First-principles data

1. Pb2BiTaO6 (P4/mmm): MS2 density of states within about 0.2 eV of the Fermi level 0.179 states/eV per atom
2. h-TiAl2, shear strain of +6.75% between the [001] and [010] directions: HSE density of states within about 0.2 eV of the Fermi level 0.309 states/eV per atom
3. Mo1 S2 Ta1 Te2 (R3m): rev-vdW-DF2 density of states within about 0.2 eV of the Fermi level 0.582 states/eV per atom
4. Bi3 Hg4 K1 (P4/mmm), (001)-plane biaxial strain: -4.5%, cell clamped out of plane: HSE (remark: doubtful) density of states within about 0.2 eV of the Fermi level 0.291 states/eV per atom
5. Ge1 Mn1 Se4 (C2/m): rVV10 density of states within about 0.2 eV of the Fermi level 0.419 states/eV per atom, spin polarisation near the Fermi level -9.20 %, shear modulus (Hill average) 17.61 GPa, Young's modulus (Hill average) 46.46 GPa, largest spin moment on one atom 2.758 μB, Poisson's ratio (Hill average) 0.319
6. Fe2 Mn1 (P-3m1): TM density of states within about 0.2 eV of the Fermi level 0.972 states/eV per atom, mean Fermi velocity 3.375 10⁵ m/s, spin polarisation near the Fermi level 48.22 %, largest spin moment on one atom 2.037 μB
7. Fe1 Nd2 Ni1 O6 (P4/mmm): GGA-PBEsol density of states within about 0.2 eV of the Fermi level 1.851 states/eV per atom, spin polarisation near the Fermi level 65.52 %, largest spin moment on one atom 2.938 μB
8. Fe1 H4 Na2 (I4/mmm): DFT-LDA density of states within about 0.2 eV of the Fermi level 0.484 states/eV per atom, spin polarisation near the Fermi level -80.19 %
9. Cu5CoPd3Pt (Pmm2): GGA-PBEsol density of states within about 0.2 eV of the Fermi level 0.876 states/eV per atom, spin polarisation near the Fermi level -43.22 %, largest spin moment on one atom 1.806 μB
10. Mg3Y4Ag (P4/mmm): HSEsol density of states within about 0.2 eV of the Fermi level 0.709 states/eV per atom
11. Ba2 Cu1 Pt3 Sn4 (P-4m2), uniaxially strained by +4.5% along [001]: r2SCAN-L density of states within about 0.2 eV of the Fermi level 0.532 states/eV per atom
12. Au2 Cu3 Ga2 Ni1 (Amm2), fixed Au2Cu3NiSn2 cell: r²SCAN density of states within about 0.2 eV of the Fermi level 0.418 states/eV per atom
13. B11 TiAu, (001) in-plane biaxial strain of -1%: rSCAN density of states within about 0.2 eV of the Fermi level 0.480 states/eV per atom, mean Fermi velocity 4.315 10⁵ m/s, energy relative to the unstrained cell 1.625 meV/atom, mean in-plane stress, positive in tension -1.560 GPa
14. F1 Nd1 Te1 (P4/nmm): PBEsol+SOC density of states within about 0.2 eV of the Fermi level 2.028 states/eV per atom, largest spin moment on one atom 2.974 μB, largest orbital moment on one atom, in size 2.633 μB
15. Al1 Hf5 Zn4 (P4/mmm): HSE density of states within about 0.2 eV of the Fermi level 0.329 states/eV per atom, shear modulus (Hill average) 42.88 GPa, Young's modulus (Hill average) 114.7 GPa, elastic constant C11 142.1 GPa, elastic constant C12 102.3 GPa, elastic constant C13 109.9 GPa
16. hexagonal WC, uniaxially strained by +3% along [11-20]: DFT-LDA density of states within about 0.2 eV of the Fermi level 0.155 states/eV per atom, mean Fermi velocity 5.334 10⁵ m/s, energy relative to the unstrained cell 16.03 meV/atom, uniaxial stress, positive in tension 17.66 GPa
17. Zr3Ir2Cu (Cmmm): WC density of states within about 0.2 eV of the Fermi level 0.637 states/eV per atom
18. L10 FePt (P4/mmm): HSE density of states within about 0.2 eV of the Fermi level 0.355 states/eV per atom, spin polarisation near the Fermi level -43.32 %, largest spin moment on one atom 3.374 μB; vs lab value: ordered moment 2.8 μB (for Fe, by neutron diffraction, on a bulk sample)
19. O2 W1 (C2/c): DFT-LDA density of states within about 0.2 eV of the Fermi level 0.343 states/eV per atom
20. Se3 Sn2 Te1 (R3m): DFT-LDA density of states within about 0.2 eV of the Fermi level 0.735 states/eV per atom
21. C2 Li1 Ni1 O6 (R-3): vdW-DF-C09 density of states within about 0.2 eV of the Fermi level 0.443 states/eV per atom, spin polarisation near the Fermi level 99.99 %, largest spin moment on one atom 0.860 μB
22. Co1 Rh5 (P-3m1), (0001) in-plane biaxial strain of +1%: rVV10 density of states within about 0.2 eV of the Fermi level 1.464 states/eV per atom, spin polarisation near the Fermi level -8.80 %, largest spin moment on one atom 1.819 μB, orbital moment of the most magnetic element 0.116 μB, energy relative to the unstrained cell 4.429 meV/atom, mean in-plane stress, positive in tension 4.884 GPa
23. Ca1 In2 Sb1 (P4/mmm), at a pressure of 4.5 GPa: HISS density of states within about 0.2 eV of the Fermi level 0.403 states/eV per atom
24. Fe4NiGa2 (R-3m), +1.5% biaxial strain in the (0001) plane, other dimensions held: r²SCAN density of states within about 0.2 eV of the Fermi level 0.502 states/eV per atom, spin polarisation near the Fermi level -27.14 %, largest spin moment on one atom 2.667 μB, energy relative to the unstrained cell 6.336 meV/atom, mean in-plane stress, positive in tension 5.572 GPa